First-principles data

## W$_2$Rh$_3$Zn (P4/mmm, tetragonal), (110) surface, 7.8 Å thick film
HSEsol results
electronic density of states near the Fermi level (within about 0.2 eV): 0.525 states/eV per atom

## HfPtNiZn (I$\bar{4}$m2, tetragonal), (100) surface, 9.9 Å thick film
mBEEF results
electronic density of states near the Fermi level (within about 0.2 eV): 0.632 states/eV per atom

## Ca5Mg4Y (P4/mmm), (110) surface, 5.5 Å film
DFT-LDA results
remark: doubtful
electronic density of states near the Fermi level (within about 0.2 eV): 1.000 states/eV per atom

## ZrPd$_4$Zn$_5$ (P4/mmm, tetragonal)
HSE12s results
electronic density of states near the Fermi level (within about 0.2 eV): 0.322 states/eV per atom

## SrAu$_3$Sn$_2$ (C2/m, monoclinic), (110) surface, 9.2 Å thick film
r2SCAN+SOC results
electronic density of states near the Fermi level (within about 0.2 eV): 0.323 states/eV per atom

## YB$_2$C (Pbam, orthorhombic), (010) surface, 6.8 Å thick film
DFT (r2SCAN) results
electronic density of states near the Fermi level (within about 0.2 eV): 0.331 states/eV per atom

## AlB2-type yttrium diboride (P6/mmm, hexagonal), (10$\bar{1}$1) surface, 6.8 Å thick film
HSE12 results
electronic density of states near the Fermi level (within about 0.2 eV): 0.268 states/eV per atom

## Hf$_5$Ru$_6$Sn (Immm, orthorhombic), (001) surface, 13.6 Å thick film
N12 results
electronic density of states near the Fermi level (within about 0.2 eV): 0.539 states/eV per atom

## CrAs$_2$ (chromium diarsenide) (C2/m, monoclinic)
DFT (r2SCAN) results
electronic density of states near the Fermi level (within about 0.2 eV): 0.379 states/eV per atom

## TaMo8 (I4/mmm), (110) surface, 13.3 Å film
hybrid DFT (HSE06) results
electronic density of states near the Fermi level (within about 0.2 eV): 0.527 states/eV per atom

## BaAuGe$_2$ (Cmcm, orthorhombic), (001) surface, 6.7 Å thick film
DFT (r2SCAN) results
remark: doubtful
electronic density of states near the Fermi level (within about 0.2 eV): 0.658 states/eV per atom

## SrLaO4 (Cm)
DFT (PBEsol) results
electronic density of states near the Fermi level (within about 0.2 eV): 1.115 states/eV per atom

## L12 Fe$_3$Ga (Pm$\bar{3}$m, cubic), (311) surface, 6.5 Å thick film
DFT (PBEsol) results
electronic density of states near the Fermi level (within about 0.2 eV): 0.887 states/eV per atom
spin polarization near the Fermi level: -33.13 %
highest spin moment of any atom: 2.704 μB

## Fe4Pt5 (I4/mmm)
DFT (PBEsol) results
electronic density of states near the Fermi level (within about 0.2 eV): 1.031 states/eV per atom
spin polarization near the Fermi level: -52.08 %
second-order elastic constant C$_{11}$: 226.3 GPa
second-order elastic constant C$_{12}$: 269.5 GPa
second-order elastic constant C$_{13}$: 200.8 GPa
second-order elastic constant C$_{33}$: 307.3 GPa

## LaPdIn4 (Cmcm), (110) surface, 13.2 Å film
HISS results
electronic density of states near the Fermi level (within about 0.2 eV): 0.340 states/eV per atom

## Pd$_5$Sn (C2/m, monoclinic), (100) surface, 4.1 Å thick film
hybrid DFT (HSE06) results
electronic density of states near the Fermi level (within about 0.2 eV): 0.429 states/eV per atom

## Nb$_5$Mo (P4/mmm, tetragonal)
HISS results
electronic density of states near the Fermi level (within about 0.2 eV): 0.967 states/eV per atom

## TiNbCAs (P$\bar{3}$m1, trigonal), (11$\bar{2}$0) surface, 8.1 Å thick film
DFT (PBEsol) results
electronic density of states near the Fermi level (within about 0.2 eV): 0.411 states/eV per atom

## Ni2CuIn2, (11-20) film, about 8 Å thick (on the ordered crystal's own axes), with Al for the outermost In
hybrid DFT (HSE06) results
remark: doubtful
electronic density of states near the Fermi level (within about 0.2 eV): 0.404 states/eV per atom

## LiFeN (Pmn21)
N12 results
electronic density of states near the Fermi level (within about 0.2 eV): 0.359 states/eV per atom

## CeCu₂Si₂, (100)-oriented film, about 8 Å thick, with La for the outermost Ce
MS0 results
electronic density of states near the Fermi level (within about 0.2 eV): 0.663 states/eV per atom

## Y2Co2Zn (Immm), (100) surface, 6.1 Å film
DFT (r2SCAN) results
electronic density of states near the Fermi level (within about 0.2 eV): 0.920 states/eV per atom

## NbNi3 (P63/mmc), (10-10) surface, 8.8 Å film
MS-PBEl results
electronic density of states near the Fermi level (within about 0.2 eV): 0.503 states/eV per atom

## In3Se2S2 (C2/m), (110) surface, 11.1 Å film
DFT (r2SCAN) results
electronic density of states near the Fermi level (within about 0.2 eV): 0.247 states/eV per atom

## PtNi$_4$ (I4/m, tetragonal), (110) surface, 8.0 Å thick film
HISS results
electronic density of states near the Fermi level (within about 0.2 eV): 0.234 states/eV per atom
spin polarization near the Fermi level: -7.32 %
highest spin moment of any atom: 1.045 μB

## Sc$_2$Fe$_3$Si (P6$_3$/mmc, hexagonal), (10$\bar{1}$0) surface, 4.2 Å thick film
DFT (r2SCAN) results
electronic density of states near the Fermi level (within about 0.2 eV): 0.684 states/eV per atom
spin polarization near the Fermi level: -27.19 %
highest spin moment of any atom: 2.716 μB

## L10 CoNi
TM results
electronic density of states near the Fermi level (within about 0.2 eV): 0.827 states/eV per atom
⟨v$_F$⟩: 3.945 10⁵ m/s
spin polarization near the Fermi level: -66.25 %
highest spin moment of any atom: 1.767 μB
expt.: CoNi (alloy, Fm-3m): ordered moment = 1.8 μB (for Co, neutron diffuse scattering)

## Y$_3$Pd$_2$Al (P4/mmm, tetragonal), (101) surface, 9.9 Å thick film
v2-sregTM results
electronic density of states near the Fermi level (within about 0.2 eV): 0.528 states/eV per atom

## AgCu$_3$Au$_4$Sn$_4$ (C2/m, monoclinic), (010) surface, 13.1 Å thick film
hybrid DFT (HSE06) results
remark: doubtful: the k-mesh, or the interpolation on it, may be too coarse
electronic density of states near the Fermi level (within about 0.2 eV): 0.370 states/eV per atom

## Au$_6$Cu$_5$ (Immm, orthorhombic), (001) surface, 5.9 Å thick film
DFT (PBEsol) results
electronic density of states near the Fermi level (within about 0.2 eV): 0.296 states/eV per atom

## La$_2$Rh$_2$In$_3$ (C2/m, monoclinic), (100) surface, 4.7 Å thick film
hybrid DFT (HSE06) results
electronic density of states near the Fermi level (within about 0.2 eV): 0.546 states/eV per atom

## V$_4$SiSb$_2$ (I4/mcm, tetragonal), (101) surface, 10.5 Å thick film
GAM results
electronic density of states near the Fermi level (within about 0.2 eV): 0.985 states/eV per atom